Computed values

At the PET-OMat-S (machine-learned potential) level, Ce2Pd2Pb (space group P4/mbm) shows a volume of 23.9 Å³/atom. When it is measured, the volume is 24.20 Å³/atom (diffraction).
At the revTPSS level, Sc2O3 (scandium oxide) (space group R-3c) shows a volume of 11.9 Å³/atom. Measurements on Sc2O3 (Ia-3) find a volume of 11.92 Å³/atom (diffraction).
At the r2SCAN level, Zn3PtY3Si2 (space group P-62m) shows a volume of 19.2 Å³/atom.
According to EAM (force field), Pd8Ag (space group C2/m) has a volume of 14.9 Å³/atom.
According to PBEsol, AlRhFeHf (space group F-43m) has a volume of 14.1 Å³/atom.
According to SOGGA, Sc2TiO5 (space group Cmcm) has a volume of 12.4 Å³/atom.
According to PBEsol, HgCdCu4Si2O8 (space group Pm) has a volume of 11.9 Å³/atom.
At the r2SCAN level, ZrTa2NbN4 (space group P-6m2) shows a volume of 10.9 Å³/atom.